InCr3Ga2O9 (Cmcm) | PBE+U | max. atomic spin moment m_s: 2.970 μ_B
zinc-blende InP (F-43m), +1% biaxial strain in the (001) plane, other dimensions held | PBE (remark: without LO-TO splitting) | highest phonon wavenumber at q = 0 (without LO–TO splitting): 276 cm-1; vs experimental value: unstrained InP (zinc blende, F-43m): highest zone-centre phonon = 302 cm⁻¹ (confocal micro-Raman)
GaAl4Sb5 (I-4) | AM05 (remark: doubtful: it includes the strain energy of another functional's geometry) | E_form: -0.11 eV/atom
SiC (P6_3/mmc) | non-SCC DFTB (tight binding) | volume: 11.5 Å³/atom; vs experimental value: SiC (R3m): volume = 10.36 Å³/atom (diffraction)
Al5P3As2 (I-4m2), under biaxial strain of -2.25% in the (110) plane | rSCAN | energy difference ΔE with respect to the unstrained lattice: 9.390 meV per atom | mean in-plane stress σ_∥ (positive = tensile): -3.192 GPa
SiRu (R-3m) | SevenNet-0 (machine-learned potential) | volume: 13.7 Å³/atom
TiO2 (P3_121), under biaxial strain of +1% in the (0001) plane | Buckingham (force field) | energy difference ΔE with respect to the unstrained lattice: 0.478 meV per atom | mean in-plane stress σ_∥ (positive = tensile): 0.352 GPa
HgZnTe2 (P-4m2) | rSCAN | calculated E_g^dir: 0.315 eV